DFT results

At the r2SCAN level, N5Ta2V (P-1, no. 2) shows a volume per atom of 12 Å³/atom.
At the r2SCAN level, Mn4SiB2 (Cmmm) shows a volume per atom of 10 Å³/atom.
According to r2SCAN+rVV10, CdCo2NbP3 (Pmm2, no. 25) has a volume per atom of 15 Å³/atom.
According to r2SCAN, AuGaHfO3 (P-1, no. 2) has a volume per atom of 14 Å³/atom.
At the r2SCAN level, Ga5Si (Pmma, no. 51) shows a volume per atom of 18 Å³/atom.
According to r2SCAN+rVV10, Ni2O5W (P-1, no. 2) has a volume per atom of 10 Å³/atom.
At the r2SCAN+rVV10 level, As2CuO2Y3 (Pnma, no. 62) shows a volume per atom of 18 Å³/atom.
According to r2SCAN, MoO6YZn2 (P-1, no. 2) has a volume per atom of 12 Å³/atom.
At the r2SCAN level, monoclinic NaNiO2 shows a volume per atom of 10 Å³/atom. In experiments on it, the volume is 9.98 Å³/atom (diffraction).
At the r2SCAN level, Fe2GaMn2O24Sr4Y4Zr3 (Cc, no. 9) shows a volume per atom of 12 Å³/atom.
At the r2SCAN level, Ca2O5Ru (P-1, no. 2) shows a volume per atom of 12 Å³/atom.
According to r2SCAN+U, MgO2Ti (C2, no. 5) has a volume per atom of 10 Å³/atom.
According to r2SCAN, C2Ga2Mg (P3, no. 143) has a volume per atom of 15 Å³/atom.
According to r2SCAN+U, Ti3O2 (I4/mmm) has a volume per atom of 11 Å³/atom.
At the r2SCAN level, Mo2S4V (C2/m, no. 12) shows a volume per atom of 17 Å³/atom. As measured, Mo2S4V (C2/m) has a volume of 16.03 Å³/atom (diffraction).
At the r2SCAN level, Al3N5NiSi (P-42m, no. 111) shows a volume per atom of 10 Å³/atom.
According to r2SCAN, Rb3CdO2(NO3) (C2/c) has a volume per atom of 19 Å³/atom.
At the r2SCAN level, CoRh2 (Immm, no. 71) shows a volume per atom of 13 Å³/atom.
According to PBEsol, As2TiV (P21/m, no. 11) has a volume per atom of 16 Å³/atom.
According to r2SCAN, Fe4NaSi4Th (P4/mmm, no. 123) has a volume per atom of 16 Å³/atom.
According to r2SCAN, AuC4Rh5 (P3, no. 143) has a volume per atom of 13 Å³/atom.
At the r2SCAN+rVV10 level, BiGeTe3 (R3m, no. 160) shows a volume per atom of 31 Å³/atom.
According to r2SCAN, Ge2SnZr (Imma, no. 74) has a volume per atom of 21 Å³/atom.
At the r2SCAN level, Cr2Cu2MnSr3W (P3m1, no. 156) shows a volume per atom of 25 Å³/atom.